orthorhombic ordered AlP0.75As0.25 (Amm2), Cd at the Al position (CdAl) (next to 4 P), -1.2% biaxial strain in the (001) plane, 1/16 doping; PET-MAD-S 1.6 (machine-learned potential); ΔE_sub: 1.56 eV
(111) antifluorite Mg2Si surface, 11.0 Å thick layer; GGA-PBEsol; EA: 2.89 eV
(11-20) trigonal ordered In0.5Al0.5N surface (P3m1), 6.6 Å thick layer; PBE0@PBE; E_vac − E_VBM: 6.53 eV
cubic ordered Ba0.75Sr0.25S (Pm-3m), Mg at the Sr position (MgSr), 1 in every 4 substituted; PW91; theoretical widest band gap in the vicinity of the Fermi level: 2.286 eV; theoretical energy gap between occupied and unoccupied states: 2.286 eV
face-centered cubic Au; rSCAN; DOS within ~0.2 eV of E_F: 0.258 states/eV per atom; mean Fermi speed: 14.57 10⁵ m/s
rhombohedral InTe (R3m), atomically thin sheet, 3-layer; LDA; theoretical E_g: 0.61 eV [lab value: InTe (P63/mmc): band gap 1.8 eV (film, 2 layers, scanning tunnelling spectroscopy)]
Al3BNP3 (Amm2); GGA-PBEsol; ρ: 2.677 g/cc; mean nearest-neighbour (NN) spacing: 1.962 Å; a: 3.452 Å; b-axis lattice constant: 7.104 Å; cell parameter along the c axis: 10.05 Å; nearest-neighbor distance averaged over Al atoms: 1.947 Å
rhombohedral RuIr (R-3m), Ni at the Ru position (NiRu), 1 in every 16 substituted; r²SCAN; ΔE_sub: 0.27 eV
(11-20) trigonal GaAlNP surface (P3m1), 3.5 Å thick layer; GGA-PBEsol; mean nearest-neighbour (NN) spacing: 1.919 Å; height difference between the highest and lowest nuclei in the film: 2.774 Å; minimum interatomic distance: 1.775 Å
(110) orthorhombic RuCoNiGe6 surface (Imm2), 13.1 Å thick layer; GGA-PBEsol; DOS within ~0.2 eV of E_F: 0.493 states/eV per atom
(001) cubic CdSe surface (Fm-3m), 11.5 Å thick layer; PW91 (remark: doubtful: it includes the strain energy of another functional's geometry); surface energy per unit area: 0.22 J/m²
rhombohedral ordered Hf1.5Zr1.5N4 (R-3m); LDA (remark: doubtful: it includes the strain energy of another functional's geometry); energy of mixing ΔE_mix (reference states: Hf3N4 and Zr3N4, both in space group Fd-3m): -8.756 meV per atom
cubic Ge3N4 (I-43d), neutral H interstitial (H_i), supercell size: 28 atoms, chemical potential limit: Ge-rich; GGA-PBE; defect formation enthalpy ΔH_f: 1.36 eV
Zn2SSe (P3m1); PET-OMat-S (machine-learned potential); V/N: 21.9 Å^3/atom
WCu5 (P6322); revPBE; DOS within ~0.4 eV of E_F: 0.639 states/eV per atom
CoPt2Ni (Pmmm); PET-OMat-S (machine-learned potential); V/N: 13.4 Å^3/atom
TiTaNb2C2 (P3m1), neutral Ti vacancy, 24-atom cell, from the pure elements; PET-OMat-S (machine-learned potential); defect formation enthalpy ΔH_f: 4.76 eV
low quartz (SiO2), (0001) slab, 5.5 Å thick layer; GGA-PBEsol; mean nearest-neighbour (NN) spacing: 1.576 Å; height difference between the highest and lowest nuclei in the film: 4.482 Å; minimum interatomic distance: 1.521 Å
rhombohedral ordered In0.5Ga0.5S0.5Se0.5 (R3m), atomically thin sheet, 3-layer; r²SCAN+D3(BJ) (remark: doubtful); EA: 3.91 eV
(0001) trigonal TaNb2Ru9 surface (P-3m1), 6.7 Å thick layer; GGA-PBEsol; work function: 4.82 eV
monoclinic PtPdSi2 (P2_1/m), neutral Pd monovacancy (VPd), 32-site supercell; GGA-PBEsol; average nearest-neighbor outward relaxation at the defect site: -0.094 Å; largest displacement of a host atom: 0.237 Å
CuPt-ordered InAlP2 (R3m); MACE-MPA-0+D3(BJ) (machine-learned potential); ΔH_f: -0.35 eV/atom
(10-10) hexagonal CsCdBr3 surface (P6_3/mmc), 6.6 Å thick layer; SevenNet-l3i5+D3(BJ) (machine-learned potential); surface energy per unit area: 0.14 J/m²
(111) fcc Rh surface, 10.9 Å thick layer; r²SCAN; DOS within ~0.2 eV of E_F: 1.512 states/eV per atom
rhombohedral CaHfAs2 (R-3m), Zr at the Hf position (ZrHf), in-plane biaxial strain of -0.5%, (0001) orientation (pseudocubic {111}), 1-in-7 substitution; GGA-PBE (remark: doubtful: it includes the strain energy of another functional's geometry); ΔE_sub: -0.11 eV
(110) tetragonal ordered Zr0.5Ti0.5N surface (P4/mmm), 6.6 Å thick layer; LDA (remark: doubtful: it includes the strain energy of another functional's geometry); surface energy per unit area: 1.72 J/m²
(010) orthorhombic InGaAlAs3 surface (Imm2), 4.2 Å thick layer; GGA-PBEsol (remark: doubtful: it includes the strain energy of another functional's geometry); surface energy per unit area: 0.55 J/m²
triclinic HfZr2Si3N8 (P1); GGA-PBE (remark: doubtful: it includes the strain energy of another functional's geometry); ΔH_f: -1.05 eV/atom
(11-20) trigonal In2NAs surface (P3m1), 5.8 Å thick layer; GGA-PBEsol; mean nearest-neighbour (NN) spacing: 2.239 Å; height difference between the highest and lowest nuclei in the film: 4.843 Å; minimum interatomic distance: 2.074 Å
NaLiSc4Au2O8 (P-1); SevenNet-l3i5 (machine-learned potential); Hill shear modulus: 32.17 GPa; isotropic Young's modulus in the Voigt–Reuss–Hill (VRH) scheme: 87.65 GPa; Γ-point frequency of the computational cell's topmost phonon branch: 612.1 cm⁻¹; energy of mixing ΔE_mix (reference states: NaSc2AuO4 and LiSc2AuO4, both in space group C2/m): 4.658 meV per atom
(100) FeB-type TiSi surface, 13.1 Å thick layer; vdW-DF-cx; work function: 2.73 eV
(001) body-centered cubic Mo surface, 7.8 Å thick layer; WC; work function: 3.98 eV [lab value: work function 4.4 eV (single crystal, (001) face)]